First-principles data

1. monoclinic Cs4CdZnGe2 in C2/m, monoclinic, biaxial ε∥ = -3%, (001) plane: r2SCANh calculated band gap 1.07 eV
2. rhombohedral Ge4S2SeTe in R3m, rhombohedral, R3m chemical order, 30% hetero-pairs: r²SCAN density 4.977 g/cm³, mean distance to the nearest neighbour 2.617 Å, lattice constant a 3.910 Å, lattice constant c 84.85 Å
3. Ba2Pd3O5 in Cmmm, at 15 GPa: PBEsol+DMFT largest lasting moment of a d shell in the paramagnet 0.024 μB, largest instantaneous moment of a d shell 0.800 μB
4. tetragonal KIn3As2Se2 in P-4m2, tetragonal: GGA-PBEsol volume 31.6 Å³/atom
5. FeSi-type CrGe, parallel spins: GGA-PBEsol density of states within about 0.2 eV of the Fermi level 0.987 states/eV per atom, spin polarisation near the Fermi level 27.30 %, largest spin moment on one atom 0.672 μB
6. NbV3Mo2Si2 in Pmm2, +1.5% uniaxial strain along [010]: MACE-MPA-0 (machine-learned potential) volume 14.5 Å³/atom
7. orthorhombic ordered Sn0.375Si0.625 in Pmm2, orthorhombic: GGA-PBEsol volume 24.9 Å³/atom
8. rhombohedral Sr2CoGe in R3m, rhombohedral, uniaxial [0001] strain of -2%: r²SCAN mean transverse strain 0.191 %
9. beta-quartz SiO2: MACE-MPA-0+D3(BJ) (machine-learned potential) volume 13.8 Å³/atom; vs experiment: volume 13.23 Å³/atom (diffraction)
10. rhombohedral Zr4Ru in R-3m, rhombohedral: BEEF-vdW calculated band gap 0.00 eV
11. rhombohedral Ba6Re2N6O in R-3, rhombohedral, biaxial ε∥ = -1.6%, (0001) plane: HSE calculated band gap 0.00 eV
12. trigonal Co6NiTa2V2 in P3m1, trigonal: BEEF-vdW density of states within about 0.4 eV of the Fermi level 1.005 states/eV per atom
13. tetragonal Ti3Cu4 in I4/mmm, tetragonal, uniaxial [001] strain of -2.4%: GGA-PBEsol density of states within about 0.2 eV of the Fermi level 0.557 states/eV per atom, spin polarisation near the Fermi level 3.86 %, largest spin moment on one atom 0.225 μB, energy relative to the unstrained cell 4.085 meV/atom, uniaxial stress, positive in tension -3.987 GPa; vs experiment: unstrained Ti3Cu4 (I4/mmm): ordered moment 0.17 μB (single crystal, for Ti, 5 K, single-crystal neutron diffraction)
14. triclinic C4H6O2Se2 in P-1, triclinic: HSE06+D3 density 2.448 g/cm³, mean distance to the nearest neighbour 1.224 Å, lattice constant a 5.624 Å, lattice constant b 5.903 Å, lattice constant c 10.64 Å, mean distance from the Se site to its first shell of neighbours 1.962 Å
15. tetragonal Ti4Cu3 in I4/mmm, tetragonal, constrained to the Ti4Ag3 lattice: r²SCAN mean distance to the nearest neighbour 2.844 Å, mean distance from the Cu site to its 12 nearest neighbours 2.865 Å
16. Al2SbBi in R-3m: LDA density of states within about 0.2 eV of the Fermi level 0.535 states/eV per atom, mean Fermi velocity 8.084 10⁵ m/s